Q: What does AM05 give for iron gallium silicide (Fe$_3$GaSi$_2$) (P6/mmm) (-0.8% biaxial strain in the (0001) plane)?
A: The magnetic moment is 0.00 μB per atom.

Task: estimate the LDA result for VTe$_2$ (vanadium ditelluride) (P-6m2).
Answer: magnetic moment 0.30 μB per atom

Task: estimate the LDA result for ZrV$_2$S$_4$Se$_2$ (P-3m1).
Answer: magnetic moment 0.13 μB per atom

Q: What does TASK give for VInAsF$_6$ (P3)?
A: The magnetic moment is 0.33 μB per atom.

Q: What does rVV10 give for CsCl-type MnPd (remark: not the ground state)?
A: The magnetic moment is 2.19 μB per atom.

Q: What does WC give for CrTiCoSi (F-43m) (on the lattice of CrMnCoSi)?
A: The magnetic moment is 0.24 μB per atom.

Q: What does TM give for Fe3Ga (Immm) (+2% uniaxial strain along [010])?
A: The magnetic moment is 1.78 μB per atom.

Q: What does r²SCAN give for the Ti-Cd compound TiCd$_2$ (P6/mmm)?
A: The magnetic moment is 0.49 μB per atom.

Task: estimate the r²SCAN result for GdYO$_2$F$_2$ (C2/m).
Answer: magnetic moment 1.17 μB per atom

Q: What does PBEsol+SOC give for the Fe-Pt-Ni compound FePt$_2$Ni (Cmmm)?
A: The magnetic moment is 1.17 μB per atom.

Q: What does PBEsol give for iron gold antimonide (FeAu$_2$Sb) (I4/mmm) (remark: not the ground state)?
A: The magnetic moment is 0.69 μB per atom.

Q: What does LDA give for Zr3Co4Zn (R-3m)?
A: The magnetic moment is 0.17 μB per atom.

Task: estimate the r²SCAN result for the Ti-Mn-Ga compound TiMn$_2$Ga (Fm-3m) (+2.4% biaxial strain in the (001) plane) (remark: doubtful).
Answer: magnetic moment 1.23 μB per atom

Task: estimate the r²SCAN result for K2MnH5 (P4/mmm) (remark: not the ground state; doubtful: it relaxed to a cell whose proportions differ from the given one's by over 8%).
Answer: magnetic moment 0.00 μB per atom

Task: estimate the LDA result for TiAgCuSn (F-43m) (on the lattice of TiRhCuSn) (remark: doubtful).
Answer: magnetic moment 0.00 μB per atom

Q: What does r2SCAN+D3(BJ) give for ordered FeTaTe$_{2.5}$Se$_{0.5}$ (Pm)?
A: The magnetic moment is 0.47 μB per atom.

Task: estimate the LDA result for the Fe-Co-Ni compound FeCoNi (I4mm).
Answer: magnetic moment 1.54 μB per atom
When Fe0.3333Co0.3333Ni0.3333 (alloy, Fm-3m) is measured, the saturation moment per atom is 1.7 μB (5 K, SQUID magnetometry).

Q: What does PBEsol+U give for LaEuPo$_2$ (P4/mmm)?
A: The magnetic moment is 1.76 μB per atom.

Task: estimate the MS-PBEl result for the Ce-Cu-Al compound CeCuAl$_3$ (Fmm2).
Answer: magnetic moment 0.17 μB per atom

Q: What does PBEsol give for manganese iron germanide (Mn$_2$FeGe) (P4/mmm)?
A: The magnetic moment is 1.45 μB per atom.

Q: What does WC give for CrPt (P4/mmm) (remark: not the ground state; doubtful)?
A: The magnetic moment is 0.43 μB per atom.

Q: What does LDA (VWN) give for YCo2P2 (I4/mmm)?
A: The magnetic moment is 0.24 μB per atom.

Q: What does AM05 give for the Cr-Co compound CrCo$_2$ (Immm)?
A: The magnetic moment is 0.29 μB per atom.

Task: estimate the HSE06 result for tin chromium molybdenum sulfide (Sn$_2$CrMoS$_8$) (P3m1) (remark: not the ground state).
Answer: magnetic moment 0.17 μB per atom